| Formula | Symmetry | expt. | Theory | Remark | Volume [Å³/atom] |
|---|---|---|---|---|---|
| Hf2ZrIrAu2Al3 | Amm2 | - | DFT (PBEsol) | - | 17.6 |
| antifluorite Mg2Ge | - | - | r2SCAN meta-GGA | - | 21.5 |
| LiAlS2 | I-42d | - | HSEsol | - | 19.3 |
| rhombohedral InZn2La4 | R-3m | - | r2SCAN+SOC | - | 29.8 |
| tetragonal RhIrW2 | P4/mmm | - | DFT (PBEsol) | - | 14.6 |
| tetragonal Cu2Ni12PtAl | I4/mmm | - | r2SCAN meta-GGA | - | 11.1 |
| monoclinic Ga4AuAgCu2O8 | C2/m | - | DFT (PBEsol) | - | 11.4 |
| orthorhombic Bi2ZnRa2 | Ibam | - | PET-MAD-S 1.6 (machine-learned potential) | - | 40.4 |
| monoclinic Pb4STe2Se | C2/m | - | DFT (PBEsol) | - | 29.9 |
| orthorhombic Hf3PAs | Cmcm | - | PET-OMat-S (machine-learned potential) | doubtful: it relaxed to a cell whose proportions differ from the given one's by over 8% | 19.6 |
| triclinic Ag3SbS2Se2 | P1 | - | DFT (PBEsol) | - | 24.8 |
| cubic Bi3Ga4Sb | P-43m | - | PET-MAD-S 1.6 (machine-learned potential) | - | 31.3 |
| trigonal NiMg2O3 | P-3m1 | - | HSE06 hybrid DFT | - | 9.2 |
| Cs2SrSn2S4 | C2/m | - | DFT (PBEsol) | - | 31.1 |
| HgI2 | I41/amd | volume = 39.68 Å³/atom (diffraction) | PET-MAD-S 1.6+D3(BJ) (machine-learned potential) | - | 40.2 |
| Cd2Ir2Al3Sn | Cm | - | DFT (PBEsol) | - | 17.9 |